compound, symmetry, system, functional, remark, cell volume per atom [Å³/atom], lab value
Mg2PbSiSb4, #82, -, HSE12, -, 32.8, -
YZn2AlSi, #44, -, r2SCAN-L, -, 17.5, -
Ni2In3, #164, -, BEEF-vdW, -, 18.7, volume = 17.65 Å³/atom (diffraction)
CaAl2Te4, #97, -, PBEsol+D3(BJ), -, 28.9, -
YVB4, #191, -, DFT-LDA, -, 9.2, -
MnTe, #194, -, SevenNet-l3i5 (machine-learned potential), not the ground state, 22.8, MnTe (Fm-3m): volume = 26.73 Å³/atom (diffraction)
NbIrCo, #194, +1.2% uniaxial strain along [11-20], PET-OMat-S (machine-learned potential), -, 14.2, -
ScGeSbSe4, #160, -, r2SCAN+rVV10, -, 25.0, -